Crystal; Symmetry; System; Functional; Remark; Result; experimental value
AlB4N3As2; Cm; at 4 GPa; r2SCAN+D3(BJ); -; "longest B–neighbour distance in the first coordination sphere 1.509 Å; relative volume variation -9.513 %"; -
tetragonal Hf1 O6 Sr2 Zr1; I4/m; -; GGA-PBE; -; E_f -3.44 eV atom⁻¹; -
příbramite (copper antimony diselenide); -; +3% biaxial strain in the (001) plane; GGA-PBEsol; -; CBM effective mass 0.29 m_0; -
tetragonal C1 O4 Sn1; I-4; +2.4% biaxial strain in the (001) plane, other dimensions held; GW (G0W0@PBE); -; calculated E_g^dir 5.206 eV; -
Hf3 Se8 Ti1; -; atomically thin sheet; GGA-PBE; -; electron affinity (EA) 5.23 eV; -
tetragonal Hf1 O8 Zr3; P-42m; -3% biaxial strain in the (110) plane; PET-OMat-S (machine-learned potential); -; V/N 11.2 Å3/atom; -
tetragonal titanium monosilicide; P4/nmm; -; WC; doubtful; mean Fermi speed 2.629 10⁵ m/s; -
hexagonal rhenium diboride; -; +1% uniaxial strain along [1-100]; GGA-PBEsol; -; V/N 9.1 Å3/atom; unstrained ReB2 (P63/mmc): volume 9.08 Å³/atom (diffraction)
orthorhombic As2 Ga3 Sb1; Imm2; -1% biaxial strain in the (100) plane; GGA-PBEsol; -; V/N 24.4 Å3/atom; -
B1-molybdenum mononitride; Fm-3m; -; BLYP; -; "D(E) averaged from about 0.2 eV below to about 0.2 eV above E_F 0.980 states/eV per atom; mean Fermi speed 5.219 10⁵ m/s; total energy with respect to the P63mc structure 392.8 meV per atom"; -
TaS2; -; sheet, on the lattice of TaSe2; r²SCAN; -; workfunction 6.15 eV; -
monoclinic Co1 Ni1 Ru1; C2/m; -; r²SCAN; -; "smallest first-neighbour distance of ruthenium 2.551 Å; longest Ru–neighbour distance in the first coordination sphere 2.669 Å"; -